DFT results

When Sb2Sc5N7 in I-4m2 is calculated with PBEsol, the atomic volume is 15 Å^3/atom.
When Al2Co in #63 is calculated with MACE-MPA-0 (machine-learned potential) (remark: doubtful: it relaxed to a cell whose proportions differ from the given one's by over 8%), the atomic volume is 13 Å^3/atom.
We ran MACE-MPA-0 (machine-learned potential) on AlGa2NP2 in #156 and found that its lowest zone-centre optic mode frequency (negative when imaginary) is 80.09 cm-1.
We ran PBEsol on In6Sb5N in #157 and found that its atomic volume is 30 Å^3/atom.
When tetragonal TiSrO3 in #140 is calculated with MACE-MPA-0 (machine-learned potential), the total energy with respect to the P4/mbm structure is -0.62 meV/atom.
We ran SevenNet-l3i5 (machine-learned potential) on TaVS2 in R-3m (remark: doubtful: it relaxed to a cell whose proportions differ from the given one's by over 8%) and found that its lowest zone-centre optic mode frequency (negative when imaginary) is -105.7 cm-1.
We ran PBEsol on ordered Si0.5Ge0.125Sn0.375 in #160 ((0001)-plane biaxial strain: -1.6%) and found that its atomic volume is 25 Å^3/atom.
When alpha-Mg2SiO4 (-0.8% [100] uniaxial strain) is calculated with PBEsol, the harmonic mean of the directional hole effective masses is 2.078 m_e, the energy relative to the unstrained structure is 0.406 meV/atom and the uniaxial stress σ (positive in tension) is -1.358 GPa.
We ran PBE0@PBE on Ge2CN4 in Aea2 (on the lattice of Si2CN4) and found that its theoretical E_gap is 5.7 eV.
When a sheet of La2GeBr2 (+1.6% biaxial strain in its plane) is calculated with LDA, the electron affinity is 4.4 eV.
We ran PBE on HgCd2SeTe2 in I-4m2 and found that its lattice constant a is 4.601 Å, its unit-cell parameter c is 19.40 Å, its D_calc is 6.143 g/cm³ and its mean NN distance is 2.790 Å.
When CaCuSnO4 in I4mm (at 6 GPa) is calculated with MACE-MPA-0 (machine-learned potential), the atomic volume is 12 Å^3/atom.
We ran PBE on TiSiC2 in #156 and found that its theoretical smallest direct gap is 0.858 eV.
We ran PET-OMat-S (machine-learned potential) on ordered Sn0.375Si0.625 in #25 and found that its atomic volume is 26 Å^3/atom.
In the lab, Nd2CuO4 (I4/mmm) shows a volume of 13.57 Å³/atom (293 K, diffraction). We ran SevenNet-0 (machine-learned potential) on Nd2CuO4 in I4/mmm and found that its atomic volume is 14 Å^3/atom.
When Sn2Au3Pd3 in #187 is calculated with MACE-MPA-0 (machine-learned potential), the ΔHf is -0.3 eV atom⁻¹.
We ran PBEsol on AgRu in #194 and found that its ΔHf is 0.6 eV atom⁻¹.
When SiHfS4 in #65 is calculated with PBEsol, the atomic volume is 19 Å^3/atom.
We ran SCAN on Zn4HfLa2Ca in #166 and found that its mean density of states in a window of roughly ±0.2 eV centred on EF is 0.927 states/eV per atom.
When CaPd in Pm-3m (on the lattice of CaHg) is calculated with PBEsol, the mean NN distance is 3.224 Å and the avg. NN distance at the Pd site (8 neighbors) is 3.224 Å.
We ran GW (G₀W₀@LDA) on InGaAlP3 in P3m1 (+2% biaxial strain in the (0001) plane, other dimensions held) and found that its theoretical smallest direct gap is 1.623 eV.
We ran PBE on ordered Ta0.4Nb0.6P in #166 and found that its theoretical E_gap is 0.0 eV.
We ran PBE on ZnCa2O3 in #71 ((001)-plane biaxial strain: +2.4%) and found that its maximum first-shell O–neighbour separation r_max is 2.439 Å and its out-of-plane strain normal to (001) is -1.355 %.
When WSnAg2O6 in #148 is calculated with PET-OMat-S (machine-learned potential), the VRH shear modulus G is 69.80 GPa, the Young's modulus (Voigt–Reuss–Hill average) is 183.1 GPa, the Poisson's ratio (Hill) is 0.312, the longitudinal sound velocity vl (polycrystalline) is 5.588 km/s, the transverse elastic wave velocity in the polycrystal is 2.924 km/s and the Debye temperature from elastic wave velocities is 419.6 K.